DFT-LDA run on Mn2SSe [P4mm, no. 99] (remark: doubtful) finished: total magnetic moment per atom = 0.66 μB per atom
PBE+U run on Ge2Cr2O5 [P-3m1] finished: total magnetic moment per atom = 0.56 μB per atom
GGA-PBEsol run on CoAl [C2/m], +2% biaxial strain in the (010) plane finished: total magnetic moment per atom = 0.11 μB per atom
GGA-PBEsol run on Mn6TeSe5 [R32, no. 155] finished: total magnetic moment per atom = 0.00 μB per atom
DFT-LDA run on Cr3MnSi4 [R3], +1.6% biaxial strain in the (0001) plane, other dimensions held (remark: doubtful) finished: total magnetic moment per atom = 0.15 μB per atom
r2SCAN meta-GGA run on AlFe2Mn [I4/mmm, no. 139], at 12 GPa finished: total magnetic moment per atom = 0.00 μB per atom; vs measured: AlFe2Mn (Fm-3m) at ambient pressure: saturation moment per atom 0.3425 μB (2 K, spontaneous magnetization)
GGA-PBE run on Sn3VS7Te [R3m, no. 160] finished: total magnetic moment per atom = 0.08 μB per atom
r2SCAN+rVV10 run on Fe2LuB2 [I4/mmm, no. 139] finished: total magnetic moment per atom = 0.64 μB per atom